Calculated properties

Compound, Space group, Case, Theory, Remark, Volume [Å³ per atom], experiment
CrFeP, Pnma, -, DFT (r2SCAN), -, 11.4, volume = 11.55 Å³/atom (diffraction)
Ti0.75Ir0.25O2, P42/mnm, random-alloy phase, DFT (r2SCAN), "Its Ir was calculated without spin, though such an ion may have a moment. In our three tests the state with spin was the lower, so these values may be a wrong state's", 10.5, -